DFT results

[PBEsol] Ba2InAsP [P21/m, #11], at a pressure of 0.5 GPa: cell volume per atom = 31.0 Å³ per atom
[HSE06] Co3Zn2B2 [Cmmm, #65], magnetic ordering: ferromagnetic (remark: doubtful: the cell isn't fully relaxed): cell volume per atom = 10.3 Å³ per atom
[LDA] ε-Fe: cell volume per atom = 9.6 Å³ per atom; vs measured: Fe (Im-3m): volume 11.64 Å³/atom (10 K, diffraction)
[PET-MAD-S 1.6 (machine-learned potential)] PbPd6Bi [P4/mmm, #123]: cell volume per atom = 17.2 Å³ per atom
[HSE06] chalcopyrite CuGaS2: cell volume per atom = 18.9 Å³ per atom; vs measured: volume 18.72 Å³/atom (diffraction)
[PET-MAD-S 1.6 (machine-learned potential)] Cs2PbTe2 [Ibam, #72]: cell volume per atom = 51.0 Å³ per atom
[r²SCAN] HfZr6N7 [R-3m, #166], at a pressure of 12 GPa: cell volume per atom = 11.5 Å³ per atom
[r²SCAN+rVV10] HfWS2Se2 [Cm]: cell volume per atom = 21.2 Å³ per atom
[EAM (force field)] Ti3Co5Al4 [Pmm2, #25] (remark: doubtful: it relaxed to a cell whose proportions differ from the given one's by over 8%): cell volume per atom = 14.5 Å³ per atom
[PBEsol] PdNi2Si4 [R-3m, #166]: cell volume per atom = 13.5 Å³ per atom
[PBEsol] Cr3AgSe8 [C2/m, #12], treated as non-magnetic: cell volume per atom = 22.1 Å³ per atom
[r²SCAN] HfV2C2 [Immm]: cell volume per atom = 12.0 Å³ per atom
[HSE06] IrAl8 [I4/mmm, #139], biaxially strained by -2.25% in the (110) plane: cell volume per atom = 14.9 Å³ per atom
[PBEsol] Cd4Mg3S2Se5 [R3m, #160], biaxially strained by +1.2% in the (11-20) plane: cell volume per atom = 21.0 Å³ per atom
[SOGGA11] U2NiZnSn2 [P-6m2, #187] (remark: doubtful): cell volume per atom = 20.1 Å³ per atom
[r²SCAN] K2Ga2O2TeS [Pmm2]: cell volume per atom = 23.1 Å³ per atom